crystal; symmetry; case; expt.; method; remark; result
Zn5HgS6; P3m1; -; -; DFT (r2SCAN); -; electron effective mass m* 0.20 m0
monoclinic TaNb2N3; Cm; -; -; DFT (r2SCAN); -; ΔE_f -1.30 eV/atom
thallium gallium ditelluride; -; ultrathin sheet; -; HSE06@PBE; doubtful; E_vac − E_VBM 5.04 eV
monoclinic GeSi2O6; C2; -4.5% biaxial strain in the (001) plane; -; DFT (PBEsol); -; "lattice parameter along the a axis 8.270 Å; lattice constant b 4.701 Å; unit-cell parameter c 5.597 Å; density 3.430 g cm⁻³; avg. NN distance r_NN 1.637 Å; distance from silicon to the closest atom in its first coordination shell 1.621 Å"
gallium monotelluride; -; ultrathin sheet; -; DFT (PBEsol); -; CBM depth below vacuum 3.83 eV
rhombohedral ZrHfGeN; R3m; -1.5% uniaxial strain along [0001]; -; DFT (PBEsol); -; mean strain normal to the load axis 0.592 %
tetragonal TiNbCo4Al2; P-4m2; +0.5% biaxial strain in the (001) plane; -; DFT (PBE); -; "strain-induced change in total energy 0.446 meV atom⁻¹; half-trace of the in-plane stress tensor (compression negative) 1.292 GPa"
InGaMgO4; R3m; +3% biaxial strain in the (0001) plane, other dimensions held; -; DFT (PBEsol); -; "avg. NN distance r_NN 2.018 Å; distance from indium to the closest atom in its first coordination shell 2.235 Å; longest In bond length in the first coordination shell 2.259 Å"
vacancy-ordered double perovskite cesium chlorostannate; -; -; volume 30.78 Å³/atom (diffraction); MACE-MPA-0 (machine-learned potential); -; average volume per atom 34.6 Å³/atom
MoSeTe; -; ultrathin sheet; -; DFT (r2SCAN); -; "lattice parameter along the a axis 3.439 Å; lattice constant b 5.945 Å; avg. NN distance r_NN 2.596 Å; thickness between the outermost atoms 3.630 Å; distance from selenium to the closest atom in its first coordination shell 2.532 Å; longest Se bond length in the first coordination shell 2.548 Å"
monoclinic Ti2V2Si3Ge; Pm; +2.4% uniaxial strain along [100], other dimensions held; -; rSCAN; -; density of states within about 0.2 eV of the Fermi energy 0.655 states/eV per atom
monoclinic ordered Ga0.5Al0.5Sb; Cm; +2.4% biaxial strain in the (001) plane, other dimensions held; -; DFT (LDA); doubtful; strain-induced change in total energy 12.38 meV atom⁻¹
wurtzite cadmium(II) selenide; -; at 4 GPa; CdSe (P63mc) at ambient pressure: electron mass 0.13 m_e (at Γ); DFT (LDA); -; electron effective mass m* 0.05 m0
trigonal ScInAlN3; P3m1; -; -; DFT (LDA); -; electron effective mass m* 0.52 m0
ordered Hf0.5Zr0.5O2; -; ultrathin sheet, -1% uniaxial strain in its plane, at right angles to a shortest lattice vector; -; DFT (PBEsol); -; "strain-induced change in total energy 1.668 meV atom⁻¹; in-plane uniaxial stress (+ tensile, − compressive) -1.629 N/m"
orthorhombic ordered Hf0.5Ti0.5Si2; F222; at 2.5 GPa; -; DFT (PBEsol); -; density of states within about 0.2 eV of the Fermi energy 0.348 states/eV per atom
ScCu2InS4; I-4; +1.5% biaxial strain in the (100) plane; -; MACE-MPA-0 (machine-learned potential); -; average volume per atom 21.8 Å³/atom
monoclinic In4GaAlAs6; Cm; at 2 GPa; -; DFT (r2SCAN); -; average volume per atom 25.7 Å³/atom
orthorhombic Ba2FeSnO6; Pmmm; -; -; DFT (PBE); -; average volume per atom 13.9 Å³/atom
wurtzite indium monoarsenide; P63mc; -; InAs (F-43m): shear modulus 28 GPa, Young's modulus 74 GPa, Poisson's ratio 0.28 (polycrystal), Knoop hardness 3.8 GPa, longitudinal speed of sound 4.2 km/s; DFT (PBEsol); -; "arithmetic mean of the Voigt and Reuss shear moduli 25.35 GPa; modulus of elasticity (Hill average) 65.98 GPa; relative energy vs. the sphalerite-type polymorph 8.64 meV atom⁻¹; Poisson's ratio from the Hill-averaged bulk and shear moduli 0.301; hardness (Vickers, empirical estimate) 3.828 GPa; polycrystalline P-wave velocity 3.999 km/s"
tetragonal GeSn2; I-4m2; -; -; DFT (LDA); -; lowest optical phonon frequency at Γ (imaginary shown as negative) 46.43 cm^-1
CoVO2F2; Ama2; -; -; PBE+U; -; "lattice parameter along the a axis 12.26 Å; lattice constant b 6.790 Å; unit-cell parameter c 6.568 Å"
orthorhombic Ag3Cu3SnSb; Pmm2; -; -; PET-OMAD-S (machine-learned potential); -; "arithmetic mean of the Voigt and Reuss shear moduli 30.46 GPa; modulus of elasticity (Hill average) 82.90 GPa"
orthorhombic Mn2NiGaAl4; Pmmm; -; -; PET-OMat-S (machine-learned potential); -; bulk modulus B_0 116 GPa